L10 PtFe, (001) biaxial strain, ε = +1% / LDA (VWN) / net moment: 1.6 μB/atom; vs observed: unstrained PtFe (P4/mmm): net moment = 1.7 μB/atom
monoclinic europium gallium oxide EuGaO3 (space group C2/m) / SevenNet-l3i5 (machine-learned potential) (remark: without LO-TO splitting) / top optical phonon: 588 cm-1
monoclinic scandium aluminum indium nitride Sc5AlIn2N8 (space group P2) / DFT-PBEsol / hole mass (harmonic mean over directions): 0.652 m_e
tetragonal barium calcium hafnium oxide BaCaHf2O6 (space group P4mm) / SCAN / mean electron mass: 0.57 m_e